Crystal; Space group; Case; Method; Remark; Result; experimental value
Cd₃Be₅S₄Se₄; P3m1; under 8 GPa pressure; HSE06; -; volume 18 Å³ per atom; -
Ag₆Ge₂O₇; P2₁; uniaxial strain ε = -1% along [001]; PET-OMAD-S (machine-learned potential); -; volume 14 Å³ per atom; unstrained Ag6Ge2O7 (P21): volume = 14.50 Å³/atom (diffraction)
Sn₅SiGe₆; P3m1; -; AM05; -; formation energy 0.1 eV per atom; -
Nb₄Pb₄BiSb₃ (niobium lead bismuth antimonide); I4mm; -; PBEsol; -; formation energy 0.2 eV per atom; -
Pb₃ZnSe₂Te₂; Pmm2; -; r²SCAN+SOC; -; calculated smallest direct gap 0.454 eV; -
zinc-blende IrN; -; -; r2SCAN; doubtful: two programs disagree under PBEsol; "refractive index at 589 nm 2.587; extinction coefficient at 589 nm 4.538; refractive index at 193 nm 1.031; extinction coefficient at 193 nm 1.246"; -
KScTe₂ (potassium scandium telluride); R3̄m; -; LDA; -; mean electron effective mass 0.54 electron masses; -
C₂H₆N₁₀S₂; P1̄; under 6 GPa pressure; PET-OMat-S+D3(BJ) (machine-learned potential); -; volume 9 Å³ per atom; -
BaCaCu₈As₄ (barium calcium copper arsenide); C2/m; keeping the BaCaCu₈P₄ lattice; r2SCAN; -; density of states within about 0.4 eV of the Fermi level 0.335 states/eV per atom; -
Sr₄Cd₅La intermetallic; P4/mmm; -; HSE06; -; calculated band gap 0.0 eV; -
Ir₂Sn₂SeS; Pc; +1.2% (010) biaxial strain; r2SCAN; -; mean electron effective mass 1.70 electron masses; -
CaGeBr₆; Fm3̄m; -; HSE06; -; volume 39 Å³ per atom; -
K₂NaAg₃C₆ (potassium sodium silver carbide); C2/m; -; evGW@r²SCAN; -; calculated band gap 4.3 eV; -
C₆H₄INO; P2₁; -; rVV10; -; volume 12 Å³ per atom; -
MgZn₂Cl₆ (magnesium zinc chloride); C2/m; keeping the MgMn₂Cl₆ lattice; rVV10; -; "shear modulus (Hill average) 10.65 GPa; Young's modulus (Hill average) 27.52 GPa; Poisson's ratio (Hill average) 0.291"; -
Na₂TlNbO₄ (sodium thallium niobium oxide); I4̄2m; +2% (110) biaxial strain; PBEsol; -; calculated smallest direct gap 3.498 eV; -
Ni5Sn; Cmmm; -; RPA@r²SCAN; doubtful: it includes the strain energy of another functional's geometry; formation energy -0.1 eV per atom; -
HfPb intermetallic; Cmcm; -; LDA; -; volume 22 Å³ per atom; -
NaBiTi₂O₆ (sodium bismuth titanium oxide); C2/c; -; MACE-MPA-0 (machine-learned potential); -; lowest optical phonon at the zone centre (negative if imaginary) 31.23 cm⁻¹; -
MoAu intermetallic; Pm3̄m; -; PBEsol; -; "density of states within about 0.2 eV of the Fermi level 1.563 states/eV per atom; mean Fermi velocity 3.457 10⁵ m/s"; -
Na₂LiCu₃C₆ (sodium lithium copper carbide); R32; -; HSE06; -; volume 19 Å³ per atom; -
KGaGeO₄; I4̄; -; PBEsol+D3(BJ); doubtful; hole mass (harmonic mean over directions) 3.528 m_e; -
Ca₂SiSe₄; Cmmm; -; r2SCAN; -; mean electron effective mass 0.23 electron masses; -
Nb₂Ir₂In intermetallic; P4/mbm; keeping the Nb₂Co₂In lattice; r2SCAN; -; "mean distance to the nearest neighbour 2.557 Å; mean distance from the Ir site to its 11 nearest neighbours 2.705 Å"; -